Calculated properties

At the r2SCAN level, GaAl4AsSb4 [Imm2] (at 3 GPa) shows a cell length a of 4.237 Å, a length of lattice vector b of 21.18 Å, a lattice parameter c of 5.968 Å, a ρ_calc of 4.585 g/cm3, a mean nearest-neighbor separation of 2.551 Å and a min. Al–1NN distance of 2.435 Å.
At the HSE06+D3 level, orthorhombic CBrN [Imm2, orthorhombic] (remark: doubtful: two programs disagree under rVV10) shows a cell length a of 4.122 Å.
According to HSE06+D3, C6H2Cl2O4 [P21/c] (+1% biaxial strain in the (001) plane) has a cell length a of 7.705 Å, a length of lattice vector b of 5.500 Å, a lattice parameter c of 10.38 Å, a ρ_calc of 1.942 g/cm3, a mean nearest-neighbor separation of 1.255 Å and a min. C–1NN distance of 1.225 Å. Experiment gives C6H2Cl2O4 (P21/c) a = 7.534 Å (single crystal, 100 K, single-crystal X-ray diffraction, on the paper's own axes).
At the r2SCAN level, Hf3Fe [Cmcm] (+2% biaxial strain in the (001) plane) shows a cell length a of 3.283 Å, a length of lattice vector b of 11.03 Å, a lattice parameter c of 8.564 Å, a ρ_calc of 12.66 g/cm3, a mean nearest-neighbor separation of 2.576 Å and a min. Hf–1NN distance of 2.557 Å.
At the r2SCAN level, B2 AlPd (-0.5% uniaxial strain along [111]) shows a cell length a of 3.049 Å, a ρ_calc of 7.814 g/cm3, a mean nearest-neighbor separation of 2.630 Å, a min. Al–1NN distance of 2.630 Å, a first-shell Al bond distance (max.) of 2.644 Å and a mean transverse normal strain of 0.130 %. Measurements on unstrained AlPd (CsCl type, Pm-3m) find a = 3.05 Å. Measurements on unstrained AlPd (cubic, Pm-3m) find a density of 7.812 g/cm³ (phase stable above 1128 K, X-ray).
At the PBEsol level, Fe2Co2Al [R-3m] shows a cell length a of 3.953 Å, a lattice parameter c of 12.34 Å, a ρ_calc of 7.653 g/cm3 and a mean nearest-neighbor separation of 2.410 Å.
According to HSE06, hexagonal Be3N2 (+3% biaxial strain in the (0001) plane) has a cell length a of 2.915 Å, a lattice parameter c of 9.601 Å, a ρ_calc of 2.588 g/cm3, a mean nearest-neighbor separation of 1.695 Å, a min. N–1NN distance of 1.651 Å and a first-shell N bond distance (max.) of 1.842 Å. Experiment gives unstrained Be3N2 (β, P63/mmc) a = 2.841, c = 9.693 Å. Experiment gives unstrained Be3N2 (β, hexagonal, P63/mmc) a density of 2.71 g/cm³ (theoretical density).
At the r2SCAN level, rhombohedral Sn4ZnCo2 [R-3m, rhombohedral] shows a cell length a of 4.215 Å, a lattice parameter c of 26.00 Å, a ρ_calc of 8.194 g/cm3 and a mean nearest-neighbor separation of 2.565 Å.
According to HSE06, wurtzite MgTe [P6_3mc, hexagonal] has a cell length a of 4.573 Å, a lattice parameter c of 7.441 Å, a ρ_calc of 3.744 g/cm3, a mean nearest-neighbor separation of 2.795 Å, a min. Te–1NN distance of 2.795 Å and a first-shell Te bond distance (max.) of 2.801 Å. Measurements on it find a = 4.54, c = 7.395 Å and a density of 3.85 g/cm³ (wurtzite).
According to r2SCAN, tetragonal ordered TiNi2In0.5Ga0.5 [P4/mmm, tetragonal] has a cell length a of 4.103 Å, a lattice parameter c of 6.375 Å, a ρ_calc of 7.970 g/cm3 and a mean nearest-neighbor separation of 2.558 Å.
According to PBEsol, rhombohedral Ga3AsTe3 [R3m, rhombohedral] (at 1.5 GPa) has a cell length a of 9.868 Å, a lattice parameter c of 6.149 Å, a ρ_calc of 6.407 g/cm3, a mean nearest-neighbor separation of 2.827 Å, a min. Ga–1NN distance of 2.979 Å and a first-shell Ga bond distance (max.) of 3.244 Å.
At the HSE06 level, rhombohedral OsNaBr6 [R-3m, rhombohedral] (at 1 GPa) shows a cell length a of 7.011 Å, a lattice parameter c of 19.12 Å, a ρ_calc of 4.239 g/cm3, a mean nearest-neighbor separation of 2.632 Å and an average of the 12 shortest interatomic distances from the Na site of 3.925 Å.
At the r2SCAN level, Ba2AuCuAs2 [P-6m2] (at 6 GPa) shows a cell length a of 4.377 Å, a lattice parameter c of 8.765 Å, a ρ_calc of 7.823 g/cm3 and a mean nearest-neighbor separation of 2.793 Å.
At the HSE06+D3 level, monoclinic C3BrN [P2_1/m, monoclinic] shows a cell length a of 5.214 Å, a length of lattice vector b of 6.444 Å, a lattice parameter c of 6.101 Å, a ρ_calc of 2.112 g/cm3, a mean nearest-neighbor separation of 1.300 Å and a conventional-cell β of 94.53 deg.
According to PBEsol, NaInTiF6 [P312] has a cell length a of 5.700 Å, a lattice parameter c of 5.406 Å, a ρ_calc of 3.272 g/cm3 and a mean nearest-neighbor separation of 2.022 Å.
According to HSE06, orthorhombic Ti4MgCaO10 [Amm2, orthorhombic] (+1% uniaxial strain along [001]) has a cell length a of 11.41 Å, a length of lattice vector b of 3.713 Å, a lattice parameter c of 10.58 Å, a ρ_calc of 3.083 g/cm3, a mean nearest-neighbor separation of 1.834 Å and a min. O–1NN distance of 1.653 Å.